Computed values

Task: estimate the LDA result for BC3Ca4Ru4 (I4mm, #107) (remark: doubtful: it includes the strain energy of another functional's geometry).
Answer: E_f -0.06 eV atom⁻¹

Task: estimate the r2SCAN result for B2CGa3Ni9 (P-3m1, #164).
Answer: E_f -0.15 eV atom⁻¹

Q: What does PET-OMat-S (machine-learned potential) give for Ca3FeN3 (Cmcm, #63)?
A: The E_f is -0.81 eV atom⁻¹.

Q: What does optB86b-vdW give for OZn (Pbca, #61) (remark: doubtful: it includes the strain energy of another functional's geometry)?
A: The E_f is -1.55 eV atom⁻¹.
Experimentally, OZn (zincite, P63mc) has a formation enthalpy of -348.3 kJ/mol (298 K).

Q: What does r2SCAN give for Hf2Mo9Ti (Immm, #71)?
A: The E_f is -0.08 eV atom⁻¹.

Task: estimate the HSE06 result for GeScTe (P4/nmm, #129) (remark: doubtful: it includes the strain energy of another functional's geometry).
Answer: E_f -0.88 eV atom⁻¹

Q: What does r2SCAN give for Cl6InMgV (P312, #149) (remark: doubtful: the run may have ended in a false, metastable or unconverged electronic or spin state)?
A: The E_f is -1.64 eV atom⁻¹.

Task: estimate the PET-MAD-S 1.6 (machine-learned potential) result for CuZr2 (I4/mmm, #139).
Answer: E_f -0.13 eV atom⁻¹
As measured, CuZr2 (I4/mmm) has a formation enthalpy of -33 kJ/mol (by calorimetry).

Q: What does r2SCAN give for Br4F2Rb2V (I4/mmm, #139)?
A: The E_f is -2.16 eV atom⁻¹.

Q: What does SevenNet-0 (machine-learned potential) give for Sc2Mn3Zn3Cd (Cm)?
A: The E_f is -0.16 eV atom⁻¹.

Q: What does rev-vdW-DF2 give for a 2D sheet of MoReS4 (Pmmn, #59) (layer number N = 1)?
A: The E_f is -0.66 eV atom⁻¹.

Task: estimate the PET-MAD-S 1.6 (machine-learned potential) result for Cu6InPd6Sn2 (C2/m, #12).
Answer: E_f -0.23 eV atom⁻¹

Task: estimate the vdW-DF3-opt2 result for BaCa (P4/nmm) (remark: doubtful: it includes the strain energy of another functional's geometry).
Answer: E_f 0.03 eV atom⁻¹

Task: estimate the HSE06 result for Lu2Hf4C3N3 (P2/m) (remark: doubtful: it includes the strain energy of another functional's geometry).
Answer: E_f -1.48 eV atom⁻¹

Q: What does SevenNet-0 (machine-learned potential) give for Mg3Pd (P6_3/mmc, #194)?
A: The E_f is -0.40 eV atom⁻¹.

Task: estimate the PBEsol result for Cu2I4Mg (I-42m, #121).
Answer: E_f -0.67 eV atom⁻¹

Task: estimate the r2SCAN result for CrMo4V4 (I4/mmm, #139).
Answer: E_f -0.07 eV atom⁻¹

Task: estimate the LDA result for Rh2W (I4_1/amd, #141) (remark: doubtful: it includes the strain energy of another functional's geometry).
Answer: E_f -0.19 eV atom⁻¹

Task: estimate the LDA result for NbTe4Zr (C2/m, #12) (remark: doubtful: it includes the strain energy of another functional's geometry).
Answer: E_f -0.63 eV atom⁻¹

Q: What does r2SCAN give for AlCoF6 (R-3, #148)?
A: The E_f is -2.96 eV atom⁻¹.

Q: What does HSE06 give for S3SeSiSn2 (Cm, #8)?
A: The E_f is -0.49 eV atom⁻¹.

Q: What does r2SCAN+SOC give for In3PtY4 (P4/mmm, #123) (remark: doubtful: it includes the strain energy of another functional's geometry)?
A: The E_f is -0.79 eV atom⁻¹.

Q: What does r2SCAN-L give for SbSc4Se2Te (P2/m, #10)?
A: The E_f is -1.42 eV atom⁻¹.

Task: estimate the LDA result for InNi6PdSbSn3 (Pmm2, #25).
Answer: E_f -0.25 eV atom⁻¹

Task: estimate the r2SCAN result for NpO2 (Fm-3m).
Answer: E_f -3.69 eV atom⁻¹
Measurements on it find a formation enthalpy of -1070 kJ/mol (298 K).

Q: What does r2SCAN give for CuKTe (P6_3/mmc, #194)?
A: The E_f is -0.71 eV atom⁻¹.

Q: What does r2SCAN give for Hf3Ti5N8 (R-3m)?
A: The E_f is -1.89 eV atom⁻¹.

Task: estimate the PET-OMat-S (machine-learned potential) result for Bi2Hf3P2Zr (P3m1, #156).
Answer: E_f -0.82 eV atom⁻¹

Q: What does PBEsol give for AgAuCo2Sn4 (C2/m, #12)?
A: The E_f is -0.11 eV atom⁻¹.

Q: What does HSE06 give for Zn2CdHgSe4 (I-42m)?
A: The E_f is -0.69 eV atom⁻¹.

Q: What does MS-B86bl give for AlAs2Zr6 (P-62m, #189)?
A: The E_f is -0.78 eV atom⁻¹.

Q: What does PET-MAD-S 1.6 (machine-learned potential) give for AgBi2CuIn2 (F222, #22)?
A: The E_f is 0.10 eV atom⁻¹.